Computed values

At the GGA-PBEsol level, tetragonal PbSnS2 [#129] shows a volume of 24.6 Å³/atom.
According to r²SCAN, Mg3Ir2Ag [P4/mmm] has a volume of 15.7 Å³/atom.
At the SevenNet-l3i5 (machine-learned potential) level, SC16 GaAs ([001] axis strained uniaxially by +1%) shows a volume of 22.0 Å³/atom. When unstrained GaAs (F-43m) is measured, the volume is 22.59 Å³/atom (diffraction).
At the r²SCAN level, rhombohedral Ga [#166] (at p = 2 GPa) shows a volume of 20.9 Å³/atom. Experimentally, Ga (Cmcm) at ambient pressure has a volume of 18.63 Å³/atom (220 K, diffraction).
At the optB88-vdW level, tetragonal Ag2AlBS4 [#82] ((001) biaxial strain, ε = +1.5%) shows a volume of 19.4 Å³/atom.
According to GGA-PBEsol, orthorhombic HgZnS2 [#33] ((001) biaxial strain, ε = -1%) has a volume of 21.7 Å³/atom.
At the revTPSS level, tetragonal MgSc2Rh [#99] (at p = 6 GPa) (remark: doubtful: the cell isn't fully relaxed) shows a volume of 18.3 Å³/atom.
At the DFT-LDA level, tetragonal Tl2HgSiSe4 [#121] (at p = 1 GPa) shows a volume of 24.4 Å³/atom.
At the r2SCAN+SOC level, tetragonal CuScTe2 [#122] shows a volume of 30.4 Å³/atom.
According to DFT-LDA, CsAg2Cl3 [Immm] has a volume of 25.5 Å³/atom.
According to GGA-PBEsol, HfPd6Zn [P4/mmm] has a volume of 14.9 Å³/atom.
According to r²SCAN, TiRu2In [Fm-3m] has a volume of 15.4 Å³/atom.
According to r2SCAN+rVV10, monoclinic ZrMo2O8 [#15] ([001] axis strained uniaxially by -1.5%) has a volume of 12.8 Å³/atom. As measured, unstrained ZrMo2O8 (C2/c) has a volume of 13.00 Å³/atom (diffraction).
According to PET-OMAD-S (machine-learned potential), cubic Ti6InGaN2 [#225] has a volume of 13.9 Å³/atom.
According to DFT-LDA, CdMg2S2O [Cm] has a volume of 19.0 Å³/atom.
According to GGA-PBEsol, monoclinic LaLu3N2Se2F2 [#8] ((010) biaxial strain, ε = +0.5%) has a volume of 18.6 Å³/atom.